Crystal  Space group  Case  Method  Result  measured
cubic antiperovskite Ca3PbO  -  -  WC  bulk modulus B0 57 GPa  -
AgCuSn8  C222, #21  -  PBE  calculated density 7.277 g/cm³; nearest-neighbor distance averaged over all atoms 2.817 Å; c 6.554 Å; mean distance d_avg of the 8 nearest atoms from the Ag site 2.945 Å  -
Ca3WO6  R-3  -1% biaxial strain in the (0001) plane  PBEsol  volume per atom 13.6 Å3/atom  unstrained Ca3WO6 (P21/c): volume 12.91 Å³/atom (diffraction)
Sn5Ge3O8  Cm, #8  at 1 gigapascals  r²SCAN+rVV10  volume per atom 15.9 Å3/atom  -
ZrNbTi2Si4  Pmm2, #25  at 10 gigapascals  LDA  electronic density of states near the Fermi level (within about 0.2 eV) 0.518 states/eV per atom  -
Ti3CrMo2N6  P-6, #174  under biaxial strain of +1.5% in the (0001) plane  AM05  electronic density of states near the Fermi level (within about 0.4 eV) 0.320 states/eV per atom; DOS spin polarization near EF 15.40 %; maximum site-projected spin moment 0.329 μ_B; strain energy 8.379 meV per atom; average in-plane stress (tensile positive) 9.082 GPa  -
CaCoSi2O6  C2/c, #15  +2% strain applied along the [010] axis  r²SCAN  net spin moment 0.30 μB/atom  -
SrAl2NbO6  I-42m, #121  -  PBEsol  volume per atom 10.0 Å3/atom  -